Within r²SCAN, MgIn8 (I4/mmm) is found to have a lowest optical phonon frequency at Γ (imaginary shown as negative) of 24.47 cm-1.
RuAl2 (Fddd) was studied in rev-vdW-DF2 (remark: without LO-TO splitting), where its highest Γ-point phonon frequency equals 457 cm-1.
Within MGGAC, SrMg2P2O8 (R-3) is found to have a calculated bandgap of 6.92 eV.
Within LAK, HfTaNi$_{4}$Si$_{4}$ (#65) (remark: doubtful: it includes the strain energy of another functional's geometry) is found to have a mixing enthalpy with respect to I4/mmm HfNi$_{2}$Si$_{2}$ and I4/mmm TaNi$_{2}$Si$_{2}$ of 6.071 meV/atom.
Within HSE, Nb3CrC4 (Pm-3m) (-2% biaxial strain in the (001) plane) is found to have a lowest optical phonon frequency at Γ (imaginary shown as negative) of 200.8 cm-1.
osbornite (TiN) was studied in AM05, where its volume equals 9.3 Å³ per atom. When it is measured, the volume is 9.51 Å³/atom (diffraction).
TiMoGeC$_{3}$ (#156) was studied in HSE, where its enthalpy of formation equals 0.23 eV per atom.
Within r²SCAN, CdBi$_{4}$Sb$_{4}$Se (#160) is found to have a crystal density of 6.076 g/cm^3, an average nearest-neighbour interatomic distance of 2.885 Å, a unit cell dimension a of 4.280 Å, a lattice parameter c of 78.26 Å and a ⟨d⟩ from the Bi site to its 4 NNs of 3.208 Å.
TiSi$_{3}$C$_{4}$ (#160) (at 8 gigapascals) was studied in HSE, where its calculated lowest direct band-gap energy E$_{dir}$ equals 2.374 eV.
B4 ZnO (uniaxially strained by -0.5% along [1$\bar{1}$00]) was studied in HSE, where its calculated bandgap equals 2.35 eV. Experiment gives unstrained ZnO (P63mc) a band gap of 3.28 eV (powder, 300 K, photoluminescence).
Hf$_{2}$Ti$_{3}$VN$_{6}$ (#164) was studied in HSE, where its DOS within ~0.4 eV of E$_{F}$ equals 0.362 states/eV per atom.
KNaLiVSe$_{4}$ (#82) was studied in PET-MAD-S 1.6+D3(BJ) (machine-learned potential), where its enthalpy of formation equals -1.14 eV per atom.
Within GGA-PBEsol, Hf$_{4}$SnPbAs$_{6}$ (#121) (cell parameters taken from Hf$_{4}$PbGeAs$_{6}$) (remark: without LO-TO splitting) is found to have a highest Γ-point phonon frequency of 256 cm-1.
Within rev-vdW-DF2, Sn$_{2}$TiTe$_{6}$ (#12) is found to have a volume of 31.7 Å³ per atom.
Within r²SCAN, ScAgCd$_{2}$ (#225) (+1.6% equibiaxial strain in (111)) is found to have a calculated bandgap of 0.00 eV.
Within optPBE-vdW, Hf4Ru (I4/m) is found to have a DOS within ~0.2 eV of E$_{F}$ of 1.116 states/eV per atom.
Within MACE-MPA-0 (machine-learned potential), CuAgGe4P6 (Cm) is found to have a volume of 20.0 Å³ per atom.
Ta$_{3}$Zr$_{3}$CN$_{2}$ (#156) was studied in r²SCAN, where its ρ$_{ph}$(300 K) in the ab plane equals 58.86 μΩ-cm, its ρ$_{ph}$(300 K) along c equals 77.26 μΩ-cm, its λ$_{ep}$ equals 0.489 and its mean free path of electrons at room temperature equals 5.001 nm.
MgSc$_{2}$O$_{4}$ (#63) was studied in HSE, where its calculated lowest direct band-gap energy E$_{dir}$ equals 4.900 eV.
WMoRh2 (Cmmm) was studied in GGA-PBEsol, where its intrinsic resistivity at 300 K equals 6.8 μΩ-cm.
RbHS (Cmcm) was studied in r2SCANh, where its calculated bandgap equals 4.17 eV.
KCdP (#194) was studied in vdW-DF3-opt1 (remark: doubtful: the gap is so narrow that the bands may be inverted), where its conduction-band effective mass equals 0.04 m₀.
Within r²SCAN, Ti4Cr (I4/m) is found to have a volume of 16.0 Å³ per atom.
Within Hartree-Fock, BaWO4 (I41/amd) (remark: doubtful: it includes the strain energy of another functional's geometry) is found to have an energy relative to the I41/a phase of 17.72 meV/atom.